Calculated properties

According to DFT (PBEsol), MoSi2-type Ti2Pd (I4/mmm) (+1.5% biaxial strain in the (001) plane) has a cell length a of 3.134 Å, a c of 9.613 Å, a mass density of 7.112 g/cm³, a mean nearest-neighbour (NN) spacing of 2.720 Å, a shortest Pd–neighbor distance in the first coordination shell of 2.720 Å and a longest Pd–neighbour distance in the first coordination sphere of 2.720 Å. In experiments on unstrained Ti2Pd (I4/mmm), a = 3.09, c = 10.054 Å (X-ray powder diffraction). According to DFT (PBEsol), SrCu2Si2 (I4/mmm) has a cell length a of 4.144 Å, a c of 9.831 Å, a mass density of 5.330 g/cm³ and a mean nearest-neighbour (NN) spacing of 2.564 Å. When it is measured, a = 4.2, c = 10 Å (ThCr2Si2 type). At the r2SCAN meta-GGA level, TiSiC2 (P3m1, trigonal) (-1% uniaxial strain along [1-100]) shows a cell length a of 3.214 Å, a c of 5.163 Å, a mass density of 3.572 g/cm³, a mean nearest-neighbour (NN) spacing of 1.912 Å, a shortest Ti–neighbor distance in the first coordination shell of 1.969 Å and a longest Ti–neighbour distance in the first coordination sphere of 2.115 Å. At the DFT (PBEsol) level, Ti2AlC MAX phase (+1.5% biaxial strain in the (0001) plane) shows a cell length a of 3.083 Å, a c of 13.55 Å, a mass density of 4.011 g/cm³, a mean nearest-neighbour (NN) spacing of 2.299 Å, a shortest Al–neighbor distance in the first coordination shell of 2.880 Å and a longest Al–neighbour distance in the first coordination sphere of 3.083 Å. Experiment gives unstrained Ti2AlC (P63/mmc) a = 3.04, c = 13.6 Å (powder, XRD) and a density of 4.11 g/cm³ (theoretical density from lattice parameters). At the DFT (PBEsol) level, CaC2 (I4/mmm) (at 15 GPa) shows a cell length a of 3.569 Å, a c of 6.117 Å, a mass density of 2.732 g/cm³, a mean nearest-neighbour (NN) spacing of 1.646 Å, a shortest C–neighbor distance in the first coordination shell of 1.254 Å and a longest C–neighbour distance in the first coordination sphere of 1.254 Å. Measurements on CaC2 (C11, I4/mmm) at ambient pressure find a = 3.88, c = 6.38 Å. Measurements on CaC2 (I4/mmm) at ambient pressure find a density of 2.2 g/cm³ (298 K). According to DFT (PBEsol), marcasite-type FeSe2 (Pnnm) has a cell length a of 4.726 Å, a b lattice parameter of 5.694 Å, a c of 3.549 Å, a mass density of 7.435 g/cm³ and a mean nearest-neighbour (NN) spacing of 2.330 Å. As measured, it has a = 4.804, b = 5.784, c = 3.586 Å (diffraction, on the paper's own axes) and a density of 7.12 g/cm³ (marcasite, X-ray diffraction). At the DFT (PBEsol) level, antifluorite lithium telluride (Fm-3m, cubic) shows a cell length a of 6.447 Å, a mass density of 3.507 g/cm³, a mean nearest-neighbour (NN) spacing of 2.792 Å and an average distance d_avg from Li to the 4 nearest atoms of 2.792 Å. Experimentally, it has a = 6.504 Å (antifluorite) and a density of 3.39 g/cm³ (fluorite, X-ray). At the DFT (PBEsol) level, CaZn2P2 (P-3m1, trigonal) shows a cell length a of 3.986 Å, a c of 6.735 Å, a mass density of 4.172 g/cm³, a mean nearest-neighbour (NN) spacing of 2.506 Å, a shortest Ca–neighbor distance in the first coordination shell of 2.899 Å and a longest Ca–neighbour distance in the first coordination sphere of 2.899 Å. As measured, it has a = 4.038, c = 6.836 Å (trigonal P-3m1 Zintl phase, powder X-ray diffraction refinement). At the r2SCAN meta-GGA level, TiTa2Ru3 (P4/mmm) shows a cell length a of 3.070 Å, a c of 9.750 Å, a mass density of 12.88 g/cm³ and a mean nearest-neighbour (NN) spacing of 2.698 Å. According to DFT (PBEsol), LaZn5 (P6/mmm) has a cell length a of 5.358 Å, a c of 4.199 Å, a mass density of 7.411 g/cm³ and a mean nearest-neighbour (NN) spacing of 2.688 Å. In experiments on it, a = 5.43, c = 4.23 Å (Zn5Ca type). At the DFT (PBEsol) level, hexagonal close-packed zirconium (-1.2% uniaxial strain along [11-20]) shows a cell length a of 3.184 Å, a c of 5.139 Å, a mass density of 6.774 g/cm³, a mean nearest-neighbour (NN) spacing of 3.137 Å, a shortest Zr–neighbor distance in the first coordination shell of 3.137 Å and a longest Zr–neighbour distance in the first coordination sphere of 3.184 Å. Measurements on unstrained Zr (P63/mmc) find a density of 6500 kg/m³ (343 K). Measurements on unstrained Zr (cph, P63/mmc) find a = 3.23, c = 5.15 Å. According to DFT (PBEsol), MoP (molybdenum phosphide) (P-6m2, hexagonal) (-1.5% uniaxial strain along [11-20]) has a cell length a of 3.206 Å, a c of 3.182 Å, a mass density of 7.515 g/cm³, a mean nearest-neighbour (NN) spacing of 2.431 Å, a shortest Mo–neighbor distance in the first coordination shell of 2.431 Å and a longest Mo–neighbour distance in the first coordination sphere of 2.439 Å. Measurements on unstrained MoP (P-6m2) find a density of 7.271 g/cm³ (X-ray). Measurements on unstrained MoP (WC type, P-6m2) find a = 3.23, c = 3.2 Å. According to DFT (PBEsol), cotunnite-type barium chloride has a cell length a of 7.781 Å, a b lattice parameter of 4.686 Å, a c of 9.360 Å, a mass density of 4.053 g/cm³ and a mean nearest-neighbour (NN) spacing of 3.088 Å. In experiments on BaCl2 (Pnma), a = 7.865, b = 4.731, c = 9.421 Å (quoted from Brackett et al., on the paper's own axes) and the density is 3.9 g/cm³ (298 K). At the DFT (PBEsol) level, Ca2N (dicalcium nitride) (R-3m, rhombohedral) (at 1 GPa) shows a cell length a of 3.535 Å, a c of 18.75 Å, a mass density of 2.312 g/cm³, a mean nearest-neighbour (NN) spacing of 2.390 Å, a shortest Ca–neighbor distance in the first coordination shell of 2.390 Å and a longest Ca–neighbour distance in the first coordination sphere of 2.390 Å. In experiments on Ca2N (R-3m) at ambient pressure, a = 3.62 Å. At the PBE+D3(BJ) level, B2NP (Amm2, orthorhombic) shows a cell length a of 2.871 Å, a b lattice parameter of 3.261 Å, a c of 8.942 Å, a mass density of 2.642 g/cm³, a mean nearest-neighbour (NN) spacing of 1.560 Å and a shortest P–neighbor distance in the first coordination shell of 1.844 Å. According to DFT (PBEsol), zinc blende aluminum arsenide (F-43m, cubic) (at 2 GPa) has a cell length a of 5.630 Å, a mass density of 3.792 g/cm³, a mean nearest-neighbour (NN) spacing of 2.438 Å, a shortest Al–neighbor distance in the first coordination shell of 2.438 Å, a longest Al–neighbour distance in the first coordination sphere of 2.438 Å and a relative volume change of -2.582 %. In experiments on AlAs (zincblende, F-43m) at ambient pressure, a = 5.661 Å (298 K) and the density is 3.76 g/cm³.